Co4Ni (Immm), +1.2% biaxial strain in the (100) plane by MS0 → net moment 1.56 μB/atom
cubic Al₃Zr by HISS+SOC → lowest optical phonon at the zone centre (negative if imaginary) 227.6 cm⁻¹
Mo₂NbCN₂ (Amm2, no. 38) by LDA → density of states within about 0.2 eV of the Fermi level 0.333 states/eV per atom
FeSi-type RuGe, -1% uniaxial strain along [001] by PET-OMat-S (machine-learned potential) (remark: without LO-TO splitting) → top optical phonon 288 cm-1
MgHgSn2P4 (I-4), +0.8% uniaxial strain along [001] by vdW-DF-cx → calculated band gap 0.51 eV
BiIn₂SbS₆ (Pmn2₁, no. 31) by HSE → calculated band gap 2.28 eV
ordered AlP₀.₈As₀.₂ (I4̄m2, no. 119) by PET-OMat-S (machine-learned potential) → lowest optical phonon at the zone centre (negative if imaginary) 85.13 cm⁻¹, mean lattice thermal conductivity at 300 K 43.29 W/(m K), lattice thermal conductivity across the c axis at 300 K 51.84 W/(m K), mean lattice thermal conductivity at 300 K with a single isotope of each element 43.29 W/(m K)
Al₂In₄P₃Sb₃ (P3m1, no. 156) by HISS → volume 27.8 Å³/atom
Ta₂Sr₂O₇ (Cmcm, no. 63), at 15 GPa by r2SCAN+SOC → volume 12.6 Å³/atom; vs expt.: Ta2Sr2O7 (Cmc21) at ambient pressure: volume = 13.84 Å³/atom (diffraction)
Ta4Mo (R-3m) by MACE-MPA-0 (machine-learned potential) → lowest optical phonon at the zone centre (negative if imaginary) 117.5 cm⁻¹
ordered SrSe₀.₄S₀.₄Te₀.₂ (Cm, no. 8) by r2SCAN+D4 → hole mass (harmonic mean over directions) 0.505 m_e
BeHg₂SeTe₂ (Imm2, no. 44), at 3 GPa by r2SCANh+SOC → calculated band gap 0.66 eV
AuCu₃N (Pm3̄m, no. 221) by optB88-vdW → energy of formation 0.14 eV/atom
La₂Si₂Te (R3̄m, no. 166) by GGA-PBEsol → lowest optical phonon at the zone centre (negative if imaginary) 101.4 cm⁻¹, resistivity from phonons at 300 K (in the basal plane) 17.58 μΩ cm, resistivity from phonons at 300 K (along c) 307.8 μΩ cm, electron-phonon coupling constant λ 0.435, electrons' mean free path at 300 K 7.492 nm
Al₅CuTi (P4/mmm, no. 123) by r²SCAN → density of states within about 0.2 eV of the Fermi level 0.553 states/eV per atom
Al₂ZnSe₄ (I4̄2m, no. 121) by GGA-PBEsol → volume 23.4 Å³/atom; vs expt.: Al2ZnSe4 (I-4): volume = 23.58 Å³/atom (diffraction)